formula	space group	system	experiment	functional	remark	result
Sn5Ge4Si	Imm2	at p = 6 GPa	-	r2SCAN+SOC	-	volume 26 Å³/atom
Bi2Sr2RbK	P4mm	-	-	HSE06	-	volume 47 Å³/atom
AlGaIn3As5	Cm	-	-	r2SCAN	-	calculated band gap 0.6 eV
MnO	F-43m	-	MnO (Fm-3m): ordered moment 4.79 μB (for Mn)	LDA	-	density of states within about 0.4 eV of the Fermi level 0.957 states/eV per atom; spin polarisation near the Fermi level 33.73 %; largest spin moment on one atom 3.534 μB
ZnBaGe	P63/mmc	-	volume 27.68 Å³/atom (diffraction)	LDA	-	volume 26 Å³/atom
BeCuAgSnTe4	I-4	-	-	PBEsol+D3(BJ)	-	calculated band gap 0.0 eV
GaAuZr	C2/m	-	-	PBEsol	without LO-TO splitting	highest zone-center phonon 236 cm-1
K4Li4SeSTe2	I4mm	-	-	WC	doubtful	hole mass (harmonic mean over directions) 0.892 m_e
VSe2	Pnma	on the lattice of HfSe2	-	SevenNet-l3i5 (machine-learned potential)	-	lowest optical phonon at the zone centre (negative if imaginary) 39.08 cm⁻¹
ZrScO	P4/nmm	-	-	vdW-DF3-opt2	-	density of states within about 0.2 eV of the Fermi level 0.676 states/eV per atom
BSeF	Amm2	-	-	PBEsol+D3(BJ)	-	calculated band gap 1.8 eV
GaAl3C2O2	Fmm2	under uniaxial strain of +1.6% in the [010] direction, other dimensions fixed	-	r2SCAN+SOC	-	calculated smallest direct gap 1.689 eV
MgSrPCl	P3m1	-	-	MS2	-	formation energy -1.6 eV/atom
AlZr2Mg	P4/mmm	-	-	PET-OMAD-S (machine-learned potential)	without LO-TO splitting	highest zone-center phonon 332 cm-1
VGe2	Fddd	-	-	PBEsol	-	volume 14 Å³/atom
CuCdPbMgTe4	P2/m	-	-	HSE06	-	calculated band gap 0.0 eV
Co2CdP2	I4/mmm	biaxially strained by -0.75% in the (100) plane	-	PBEsol+DMFT	-	largest lasting moment of a d shell in the paramagnet 0.193 μB; largest instantaneous moment of a d shell 1.355 μB; mass enhancement of the quasiparticles 1.358
BiAlBa2O6	Fm-3m	-	-	TASK	doubtful	hole mass (harmonic mean over directions) 1.032 m_e
SrCaZn	P4/nmm	-	-	AM05	-	calculated band gap 0.0 eV
Ni2CrIn3O6	C2/m	-	-	PBEsol	-	volume 12 Å³/atom
Zn4SrSi3	P4/mmm	-	-	r2SCAN	-	density of states within about 0.2 eV of the Fermi level 0.213 states/eV per atom
MgSnP2	I-42d	-	-	HSE06	-	calculated smallest direct gap 2.120 eV
chalcopyrite CdGeAs2	-	-	-	SCAN	-	volume 25 Å³/atom
NbScSr2O6	Fm-3m	-	-	HSE06	-	density 5.160 g/cm³; mean distance to the nearest neighbour 2.156 Å; lattice constant a 8.075 Å; mean distance from the Sr site to its 12 nearest neighbours 2.856 Å